Relaxed structures from a DFT study of AlSb (F-43m) with Ge on 1.56% of the Sb sites (2.7×10²⁰ cm⁻³); periodic array of neutral dopants, at the undoped r2SCAN+rVV10 lattice

They can include metastable forms, forms that only their symmetry keeps from distorting, and reference structures, such as a clean host or a free molecule. Many lattices were held, and may come from another functional.

A doped cell (64 Al, 1 Ge and 63 Sb atoms), relaxed in r2SCAN on the undoped crystal's lattice:
128
Lattice="0 12.3163 12.3163 12.3163 0 12.3163 12.3163 12.3163 0" pbc="T T T"
Sb 1.522 1.513 1.513
Sb 4.616 4.616 1.537
Sb 7.701 7.7 1.537
Sb 10.804 10.794 1.513
Al 0.008 3.065 3.065
Al 6.158 3.078 3.078
Al 3.08 6.156 3.081
Al 9.238 6.159 3.078
Al 6.16 9.236 3.081
Al 9.251 12.308 3.065
Sb 4.616 1.537 4.616
Sb 1.535 4.619 4.619
Sb 7.698 4.619 4.619
Sb 4.616 7.7 4.621
Sb 10.779 7.7 4.616
Sb 7.698 10.782 4.619
Sb 13.856 10.777 4.609
Sb 10.777 13.855 4.615
Al 3.08 3.081 6.156
Al 9.238 3.078 6.159
Al 0.008 6.172 6.172
Al 6.158 6.159 6.159
Al 3.081 9.236 6.177
Al 9.235 9.236 6.156
Al 15.393 9.24 6.153
Al 6.145 12.308 6.172
Al 12.319 12.314 6.153
Al 9.238 15.394 6.159
Sb 7.701 1.537 7.7
Sb 4.616 4.621 7.7
Sb 10.779 4.616 7.7
Sb 1.522 7.725 7.725
Sb 7.695 7.7 7.7
Sb 13.856 7.697 7.697
Sb 4.592 10.794 7.725
Sb 10.776 10.777 7.697
Sb 16.936 10.776 7.697
Sb 7.694 13.855 7.698
Sb 13.855 13.857 7.697
Sb 10.777 16.938 7.698
Al 6.16 3.081 9.236
Al 3.081 6.177 9.236
Al 9.235 6.156 9.236
Al 15.393 6.153 9.24
Al 6.139 9.236 9.236
Al 12.315 9.236 9.236
Al 18.479 9.24 9.24
Al 9.233 12.314 9.24
Al 15.396 12.317 9.236
Al 6.145 15.382 9.246
Al 12.319 15.4 9.24
Al 9.251 18.488 9.246
Al 0.113 9.35 9.35
Al 2.967 12.204 9.35
Sb 10.804 1.513 10.794
Sb 7.698 4.619 10.782
Sb 13.856 4.609 10.777
Sb 4.592 7.725 10.794
Sb 10.776 7.697 10.777
Sb 16.936 7.697 10.776
Ge 1.54 10.777 10.777
Sb 7.688 10.777 10.777
Sb 13.856 10.777 10.777
Sb 20.024 10.777 10.777
Sb 4.592 13.829 10.76
Sb 10.776 13.857 10.776
Sb 16.936 13.857 10.777
Sb 7.698 16.935 10.772
Sb 13.856 16.945 10.777
Sb 10.804 20.041 10.76
Al 2.967 9.35 12.204
Al 0.113 12.204 12.204
Al 9.251 3.065 12.308
Al 6.145 6.172 12.308
Al 12.319 6.153 12.314
Al 9.233 9.24 12.314
Al 15.396 9.236 12.317
Al 6.139 12.318 12.318
Al 12.315 12.317 12.317
Al 18.479 12.314 12.314
Al 3.081 15.376 12.318
Al 9.235 15.397 12.317
Al 15.393 15.4 12.314
Al 6.16 18.473 12.317
Al 12.315 18.494 12.318
Al 9.256 21.552 12.318
Sb 4.592 10.76 13.829
Sb 13.873 20.041 13.829
Sb 10.777 4.615 13.855
Sb 7.694 7.698 13.855
Sb 13.855 7.697 13.857
Sb 10.776 10.776 13.857
Sb 16.936 10.777 13.857
Sb 7.695 13.853 13.853
Sb 13.856 13.857 13.857
Sb 20.017 13.855 13.855
Sb 10.779 16.938 13.853
Sb 16.935 16.938 13.855
Al 9.238 6.159 15.394
Al 6.145 9.246 15.382
Al 12.319 9.24 15.4
Al 3.081 12.318 15.376
Al 9.235 12.317 15.397
Al 15.393 12.314 15.4
Al 12.315 15.397 15.397
Al 18.473 15.394 15.394
Al 15.387 18.488 15.382
Al 12.315 21.552 15.376
Sb 10.777 7.698 16.938
Sb 7.698 10.772 16.935
Sb 13.856 10.777 16.945
Sb 10.779 13.853 16.938
Sb 16.935 13.855 16.938
Sb 13.861 16.935 16.935
Sb 20.014 16.935 16.935
Sb 16.935 20.014 16.932
Al 9.251 9.246 18.488
Al 6.16 12.317 18.473
Al 12.315 12.318 18.494
Al 15.387 15.382 18.488
Al 12.315 18.473 18.473
Al 18.473 18.476 18.476
Sb 10.804 10.76 20.041
Sb 13.873 13.829 20.041
Sb 16.935 16.932 20.014
Sb 20.017 20.014 20.014
Al 9.256 12.318 21.552
Al 12.315 15.376 21.552
